Calculated properties

1. potassium antimony hexafluoride (Fm3̄m, no. 225): SevenNet-0 (machine-learned potential) (remark: without LO-TO splitting) top zone-centre optical mode 617 cm^-1
2. LaNiSb (P6₃/mmc, no. 194): DFT-r2SCAN formation energy -0.98 eV per atom
3. Ga₄GeO₄ (Cmc2₁, no. 36), constrained to the Al₄GeO₄ lattice: DFT-PBEsol calculated band gap E_g 1.97 eV
4. C₉H₆FNO₃S (P1̄, no. 2): HSE06+D3 (remark: doubtful: two programs disagree under rVV10) unit-cell edge length b 7.799 Å [measured: a = 5.682, b = 7.984, c = 11.594 Å (single crystal, 298 K, single-crystal X-ray diffraction, on the paper's own axes)]
5. Sb₂SO₆ (Ccce, no. 68), constrained to the Sb₂SeO₆ lattice: DFT-r2SCAN E_onset (α = 10 μm⁻¹) 3.292 eV, R at 589 nm 18.27 %, refractive index n (λ = 589 nm) 2.493, Im(ñ) at 589 nm 0.000, refractive index n (λ = 193 nm) 2.068, Im(ñ) at 193 nm 1.718
6. Sr₃In₂O₄Te₂ (R3̄m, no. 166), pressure: 4.5 GPa: rVV10 calculated band gap E_g 0.00 eV
7. ZrAg₆Al (P4/mmm, no. 123): r2SCAN+SOC atomic volume 17.8 Å³/atom
8. Cu₄ZnCdSi₂S₄Se₄ (P1, no. 1), -0.5% [010] uniaxial strain: DFT-HSE06 calculated direct gap E_g,dir 1.961 eV
9. NbAl₅ (R32, no. 155): DFT-HSE06 calculated band gap E_g 0.00 eV
10. NbSeS (R3̄m, no. 166): vdW-DF-cx average DOS within approximately ±0.4 eV of the Fermi level 0.526 states/eV per atom
11. K₂Li₂HfSe₄ (C2/m, no. 12): HISS atomic volume 24.2 Å³/atom
12. LaMnAl₆ (P4/mmm, no. 123), ↑↓↑↓ spin stacking of (100) planes: DFT-HSE06 calculated band gap E_g 0.00 eV